{"compound": "monoclinic RhInNa2O4", "space_group": "P2/m, No. 10", "system": "Mg_Na (site 1 of 2), 1 of 8 replaced", "method": "HSE06", "calculated largest energy gap near the Fermi level [eV]": 2.828, "calculated energy gap between occupied and unoccupied states [eV]": 2.828, "net μ_spin per cell [μ_B]": 1, "largest local magnetic moment (spin contribution) [μ_B]": 0.737}
{"compound": "Ba2Cu2Cd2S5", "space_group": "C2/m", "system": "(100) surface, 13.2 Å film", "observed": "bulk Ba2Cu2Cd2S5 (C2/m): band gap 2.21 eV (UV-vis diffuse reflectance)", "method": "BEEF-vdW", "calculated min. direct gap [eV]": 1.085}
{"compound": "tetragonal Mg2NF (001) surface", "space_group": "I41/amd, No. 141", "system": "10.0-Å-thick slab", "method": "HSE06", "absorptance of the freestanding film at 589 nm [%]": 0.000, "absorptance of the freestanding film at 193 nm [%]": 6.243}
{"compound": "rhombohedral PdPt2Ge4 (11-20) surface", "space_group": "R-3m, No. 166", "system": "7.9-Å-thick slab", "method": "PBEsol", "specific surface energy [J/m²]": 1.1}
{"compound": "rhombohedral V3TaTe8", "space_group": "R-3m, No. 166", "system": "sheet, 2-layer", "method": "TM", "WF [eV]": 4.8}
{"compound": "tetragonal Zn2Hg2CdTe5 (100) surface", "space_group": "I-4m2, No. 119", "system": "8.9-Å-thick slab", "method": "PBEsol", "ionization potential [eV]": 5.0}
{"compound": "orthorhombic tricobalt boride (Co3B)", "space_group": "Pnma, No. 62", "system": "(100) surface plane, 5.1-Å-thick slab", "method": "PBEsol", "WF [eV]": 4.8}
{"compound": "L10 RhV (101) surface", "system": "6.5-Å-thick slab", "method": "HSE06", "remark": "doubtful: it includes the strain energy of another functional's geometry", "specific surface energy [J/m²]": 2.6}
{"compound": "YHOSe", "space_group": "P21/m", "system": "(010) surface, 11.8 Å film", "method": "HSE06", "specific surface energy [J/m²]": 0.6}
{"compound": "MgRhZn", "space_group": "I4mm", "system": "Al substituting for Zn, 1 in 9", "method": "PBEsol", "mean density of states in a window of roughly ±0.4 eV centred on E_F [states/eV per atom]": 0.296}
{"compound": "monoclinic Sn3InIr2Ca2", "space_group": "Cm, No. 8", "method": "PBEsol", "mean density of states in a window of roughly ±0.2 eV centred on E_F [states/eV per atom]": 0.402, "isotropic shear modulus μ (Hill approximation) [GPa]": 41.86, "E_VRH [GPa]": 108.0, "isotropic Poisson ratio (VRH)": 0.290, "longitudinal wave velocity of the polycrystalline aggregate [km s⁻¹]": 3.984, "transverse acoustic velocity v_T in polycrystalline form [km s⁻¹]": 2.167}
{"compound": "tetragonal Rh8Nb", "space_group": "I4/mmm, No. 139", "method": "SevenNet-l3i5 (machine-learned potential)", "cell volume per atom [A^3/atom]": 15}